DFT results

Ni (space group Fm-3m) | PBE | density of states within about 0.2 eV of the Fermi level 1.699 states/eV per atom | mean Fermi velocity 2.813 10⁵ m/s | spin polarisation near the Fermi level -79.57 % | largest spin moment on one atom 0.673 μB | shear modulus (Hill average) 94.81 GPa | Young's modulus (Hill average) 244.7 GPa [experiment: ordered moment = 0.6 μB (for Ni, reduced to saturation at 0 K), shear modulus = 75.8 GPa (fcc), Young's modulus = 207 GPa (fcc, average)]
TiS₂ (space group #164), +1.2% (0001) biaxial strain | PBE+D3(BJ) | lattice constant a 3.396 Å | lattice constant c 5.487 Å | density 3.393 g/cm³ | mean distance to the nearest neighbour 2.417 Å | shortest distance from S to its first shell of neighbours 2.417 Å | longest distance from S to its first shell of neighbours 2.417 Å [experiment: unstrained TiS2 (CdI2 type, P-3m1): a = 3.408, c = 5.701 Å; unstrained TiS2 (hexagonal, P-3m1): density = 3.22 g/cm³]
Cu₂CoSnS₄ (space group #42) | SCAN | computed band gap 0.16 eV
TiCo₆Ge₆ (space group #191), +1% (112̄0) biaxial strain | TPSS | density of states within about 0.4 eV of the Fermi level 0.752 states/eV per atom
Al₆P₅N (space group #157), -1.2% (0001) biaxial strain | HSE06@PBE | computed smallest direct gap 2.529 eV
BaPbSn2O6 (space group Pmm2) | HSE06@PBE | computed band gap 2.73 eV
MgZnF4 (space group P-421m), +2% biaxial strain in the (001) plane | PBE | strain normal to the (001) plane -1.459 %
spinel CdAl₂S₄ (space group #227) | PBEsol+D3(BJ) (remark: doubtful: it includes the strain energy of another functional's geometry) | energy of formation -1.09 eV per atom